First-principles data

| Crystal | Symmetry | System | Theory | Result | lab value |
|---|---|---|---|---|---|
| Zn4S2SeTe | Pm | Al substituting for Zn (next to 3 S and 1 Se), under -2.4% of biaxial strain in the (001) plane ({10-10} on the underlying hexagonal axes), 12.5% Al | HSE06 | computed max. energy gap near EF 1.059 eV; computed E_LUMO − E_HOMO 0.000 eV | - |
| ordered PtS0.5Se0.5 | P-4m2, #115 | - | DD-PBE0 | computed max. energy gap near EF 0.690 eV; computed E_LUMO − E_HOMO 0.690 eV | - |
| Ga3B2P5 | R3m, #160 | substitutional silicon on the gallium site (site 3 of 3), 1 out of 9 | r2SCAN | computed max. energy gap near EF 0.678 eV; computed E_LUMO − E_HOMO 0.000 eV | - |
| Cd5ZnTe6 | R3, #146 | substitutional sulfur on the tellurium site (site 4 of 4), 1 out of 12 | HSEsol | computed max. energy gap near EF 1.442 eV; computed E_LUMO − E_HOMO 1.442 eV | - |
| Sr2SnO4 | Pbam, #55 | substitutional antimony on the tin site, 1 out of 4 | HSE06 | computed max. energy gap near EF 3.305 eV; computed E_LUMO − E_HOMO 0.000 eV | undoped Sr2SnO4 (Cmce): optical gap 4.6 eV (roughly, at an unstated temperature, by optical absorption) |
| MgPb3S4 | C2/m, #12 | substitutional arsenic on the sulfur site (site 4 of 5), 1 out of 24 | r2SCAN | computed max. energy gap near EF 0.403 eV; computed E_LUMO − E_HOMO 0.000 eV | - |
| GaAl3As2Sb2 | P-4m2, #115 | - | HSE06 | computed max. energy gap near EF 1.536 eV; computed E_LUMO − E_HOMO 1.536 eV | - |
| beta-Bi2Ti4O11 | - | substitutional cadmium on the bismuth site, 1 out of 6 | HSE06 | computed max. energy gap near EF 3.397 eV; computed E_LUMO − E_HOMO 0.000 eV | undoped Bi2Ti4O11 (monoclinic, C2/c): optical gap 3.24 eV (powder, UV-Vis diffuse reflectance) |
| BaZrO3 | I4/mcm, #140 | substitutional lithium on the zirconium site, 1 out of 6 | HSE06 | computed max. energy gap near EF 3.703 eV; computed E_LUMO − E_HOMO 0.000 eV; total magnetization of the cell 3 μB; max. atomic spin moment ms 0.451 μB | undoped BaZrO3 (Pm-3m): band gap 5.1 eV (powder, UV-vis diffuse reflectance) |
| K2AgSb | Cmcm | - | r2SCAN0 | computed max. energy gap near EF 2.507 eV; computed E_LUMO − E_HOMO 2.507 eV | - |
| Y2HfO5 | C2/c, #15 | substitutional tantalum on the hafnium site, 1 out of 4 | DD-PBE0 | computed max. energy gap near EF 4.234 eV; computed E_LUMO − E_HOMO 2.448 eV; total magnetization of the cell 1 μB; max. atomic spin moment ms 0.652 μB | - |
| InGa4P2As3 | I-4m2, #119 | - | PBEsol | computed max. energy gap near EF 0.590 eV; computed E_LUMO − E_HOMO 0.590 eV | - |
| Ca2SnS4 | Ama2, #40 | neutral sulfur vacancy defect (site 3 of 3), 28-atom host supercell | LAK | computed max. energy gap near EF 2.669 eV; computed E_LUMO − E_HOMO 2.669 eV | undoped Ca2SnS4 (orthorhombic): band gap 2.32 eV |
| ordered InP0.5As0.5 | P3m1, #156 | - | HSE06 | computed max. energy gap near EF 0.758 eV; computed E_LUMO − E_HOMO 0.758 eV | - |
| Pd2AgS3 | P-3m1, #164 | neutral sulfur vacancy defect, 36-atom host supercell | HSE06 | computed max. energy gap near EF 0.685 eV; computed E_LUMO − E_HOMO 0.685 eV | - |
| Mg2HfSnO6 | R3, #146 | neutral magnesium vacancy defect (site 1 of 2), 40-atom host supercell | HSE06 | computed max. energy gap near EF 4.443 eV; computed E_LUMO − E_HOMO 0.251 eV; total magnetization of the cell 2 μB; max. atomic spin moment ms 0.335 μB | - |